According to the static χ⁽²⁾, static, by perturbation theory, KHCl2 [I4/mcm] has a largest static d for like polarisations of 0.00 pm/V and a powder-averaged static d of 0.00 pm/V.

At the HSE06 level, WOBr₄ [I4] shows a calculated least direct gap of 1.88 eV.

At the r2SCAN level, PdNaCsC₂ [Pmm2] shows a volume of 26.3 Å³/atom.

According to r2SCAN+rVV10, Y₂TeI₂ [P3̄m1] has a formation energy of -1.51 eV/atom.

According to r2SCAN, Ba2CuO2F [R-3m] has a density of 5.01 g/cm³, an energy above competing phases of 23 meV/atom and a cohesive energy of 5.00 eV/atom.

According to PBE, IrRhMnSi [R3̄m] has a volume of 13.5 Å³/atom.

At the r2SCAN+D4 level, HgI₂ [Pna2₁] shows a volume of 41.5 Å³/atom. Experiment gives HgI2 (P42/nmc) a volume of 39.46 Å³/atom (diffraction).

At the PBE level, NbRu2Be [Fm-3m] shows a volume of 13.7 Å³/atom.

According to r2SCAN, CuZrSi₂ [P4/nmm] has a phonon-limited resistivity at 300 K along the best direction of 19.23 μΩ cm, a ratio of the highest to the lowest resistivity by direction of 1.87, a phonon-limited resistivity at 77 K by Ziman's formula in r2SCAN of 2.14 μΩ cm, a rise of the phonon-limited resistivity with temperature at 300 K in r2SCAN of 0.40 % per K, a Drude lifetime of the electrons at 300 K in r2SCAN of 11.7 fs and a plasma energy in r2SCAN of 4.29 eV.

At the HSE06 level, baddeleyite-type TiO2 [P21/c] shows a calculated least direct gap of 3.93 eV. Experimentally, TiO2 (anatase, I41/amd) has a smallest direct gap of 3.5 eV.

At the PET-MAD, harmonic, on a structure that the potential relaxed and DFT didn't level, Nb₄BAs₃ [R3m] shows a lowest optical phonon at Γ (negative if imaginary) by a learned potential of 107 cm⁻¹, a highest phonon at Γ without the LO shift by a learned potential of 599 cm⁻¹, a lowest phonon among the waves that double the cell (negative if imaginary) by a learned potential of 57 cm⁻¹, a most imaginary phonon (negative, or 0 if there is none) by a learned potential of 0 cm⁻¹, a top of the phonon spectrum by a learned potential of 622 cm⁻¹ and a mean phonon frequency by a learned potential of 243 cm⁻¹.

At the r2SCAN level, LaSi [Cmcm] shows a largest atomic moment of 0.16 μB, a magnetisation of 0.00 T, a size of the spin polarisation at Fermi level of 0.0 % and a lead of parallel spins over the best other order of -13.9 meV per magnetic atom.

According to PBEsol, ZnPdBa₂ [Amm2] has a logarithmic mean energy of the phonons that couple of 6.9 meV and a product of λ and the phonons' mean square energy of 28 meV².

According to r2SCAN, for the best-conducting or the mean polarisation, Pt₃CaB₂ [P6/mmm] has an energy of the lowest plasmon for the best-conducting or the mean polarisation of 3.64 eV.

At the PBEsol, from the optical spectrum level, SrCuSi [P-6m2] (wavelength: 555, thickness: 10) shows a plasma energy of the free electrons of 4.88 eV.

According to r2SCAN, Tl₂Pd₃Ca [P6mm] has a phonon-limited resistivity at 300 K along the best direction of 3.88 μΩ cm.